{"compound": "cubic antiperovskite Fe₃ZnC", "system": "-0.8% (001) biaxial strain", "method": "GGA-PBE", "magnetic moment [μB per atom]": 0.82}
{"compound": "Ge₃Si₅", "space_group": "Cm", "system": "+0.75% [100] uniaxial strain", "method": "PET-OMat-S (machine-learned potential)", "remark": "without LO-TO splitting", "highest phonon wavenumber at q = 0 (without LO–TO splitting) [cm-1]": 477}
{"compound": "Cu₇Ni", "space_group": "Fm3̄m", "system": "-0.8% (001) biaxial strain", "method": "EAM (force field)", "V/N [Å^3/atom]": 11.7}
{"compound": "Na₃ScF₂Br₄", "space_group": "I4/mmm", "method": "MS2", "remark": "doubtful: it includes the strain energy of another functional's geometry", "formation enthalpy [eV per atom]": -2.16}
{"compound": "Cd5Pb3Te8", "space_group": "Cm", "system": "on the lattice of Cd5Hg3Te8", "method": "GGA-PBE", "mean nearest-neighbour (NN) spacing [angstrom]": 2.882, "mean Pb-site bond distance (CN = 4) [angstrom]": 3.130}
{"compound": "Pb₂ZrHfO₆", "space_group": "Pmm2", "method": "GGA-PBE", "electron band mass [m₀]": 0.35}
{"compound": "La₂YAl₃O₉", "space_group": "P4/mmm", "system": "+0.75% (001) biaxial strain", "method": "MACE-MPA-0 (machine-learned potential)", "V/N [Å^3/atom]": 10.9}
{"compound": "Ta₃HfC₂", "space_group": "P6₃/mmc", "system": "in the Ta₃AlC₂ lattice", "method": "GGA-PBEsol", "mean nearest-neighbour (NN) spacing [angstrom]": 2.273, "mean Hf-site bond distance (CN = 12) [angstrom]": 3.002}
{"compound": "Sr₂CaRu₃O₉", "space_group": "P4/mmm", "method": "SevenNet-l3i5 (machine-learned potential)", "G_VRH [GPa]": 52.48, "aggregate Young's modulus Y (VRH) [GPa]": 141.2, "c11 [GPa]": 227.7, "c12 [GPa]": 118.5, "c13 [GPa]": 114.5, "c33 [GPa]": 217.2}
{"compound": "Li₂YBiS₄", "space_group": "C2/m", "method": "GGA-PBEsol", "formation enthalpy [eV per atom]": -1.34}
{"compound": "VAsO₅ (vanadyl arsenate)", "space_group": "P1̄", "system": "+1% (001) biaxial strain", "method": "vdW-DF2", "electron band mass [m₀]": 3.66}
{"compound": "beta-gallium nitride", "method": "PBE+D3(BJ)", "Poisson's ratio from the Hill-averaged bulk and shear moduli": 0.261, "empirical Vickers hardness estimate [GPa]": 15.33, "aggregate compressional wave velocity VP [km s⁻¹]": 7.258, "vt (polycrystal) [km s⁻¹]": 4.128, "Debye temperature (elastic) [K]": 602.3, "measured": "Knoop hardness 1830 kgf/mm² (zincblende); GaN (P63mc): Poisson's ratio 0.255 (isotropic average of measured elastic constants), longitudinal speed of sound 7.8 km/s (from the single-crystal elastic constants), transverse speed of sound 4.44 km/s (from the single-crystal elastic constants), Debye temperature 600 K (298 K)"}
{"compound": "2H-SiGe", "method": "GW (G0W0 from PBEsol)", "computed smallest direct gap [eV]": 0.936}
{"compound": "1T-TiSe2", "space_group": "P-3m1", "method": "PBE+D3(BJ)", "near-Fermi-level density of states (DOS, window half-width ≈ 0.2 eV) [states/eV per atom]": 0.312, "⟨vF⟩ [10⁵ m/s]": 4.195}
{"compound": "ZrTiN2", "space_group": "P-6m2", "system": "started as P-6m2", "method": "PET-OMAD-S (machine-learned potential)", "formation enthalpy [eV per atom]": -1.85}
{"compound": "Mg₃PAs", "space_group": "Cmme", "system": "-1.2% [001] uniaxial strain", "method": "PET-OMAD-S+D3(BJ) (machine-learned potential)", "V/N [Å^3/atom]": 21.3}
{"compound": "KLaRu2O6", "space_group": "P4/mmm", "system": "-1% biaxial strain in the (100) plane", "method": "SevenNet-l3i5 (machine-learned potential)", "V/N [Å^3/atom]": 12.5}
{"compound": "SbTaC₂", "space_group": "P6₃mc", "system": "in the SbVC₂ lattice", "method": "LDA", "computed VBM–CBM gap [eV]": 0.00}
{"compound": "GaInN2", "space_group": "R-3m", "system": "-1.2% biaxial strain in the (0001) plane", "method": "GFN1-xTB (tight binding)", "V/N [Å^3/atom]": 12.4}
{"compound": "ZrSc₅N₆", "space_group": "C2/m", "method": "GGA-PBE", "near-Fermi-level density of states (DOS, window half-width ≈ 0.4 eV) [states/eV per atom]": 0.127}
{"compound": "Au4OS", "space_group": "P-43m", "method": "GGA-PBE", "formation enthalpy [eV per atom]": -0.02}
{"compound": "Mg2STe", "space_group": "P3m1", "method": "GGA-PBEsol", "G_VRH [GPa]": 13.76, "aggregate Young's modulus Y (VRH) [GPa]": 37.37, "c11 [GPa]": 64.95, "c12 [GPa]": 36.16, "c13 [GPa]": 31.77}
{"compound": "Cd₃B₂Ge₃C₂", "space_group": "P6̄m2", "method": "r²SCAN", "near-Fermi-level density of states (DOS, window half-width ≈ 0.2 eV) [states/eV per atom]": 0.321}
{"compound": "hP12-tungsten diboride", "system": "-1.6% (101̄0) biaxial strain", "method": "PET-OMat-S (machine-learned potential)", "strain-induced change in total energy [meV atom⁻¹]": 11.34, "avg. in-plane stress (+ = tension) [GPa]": -12.49}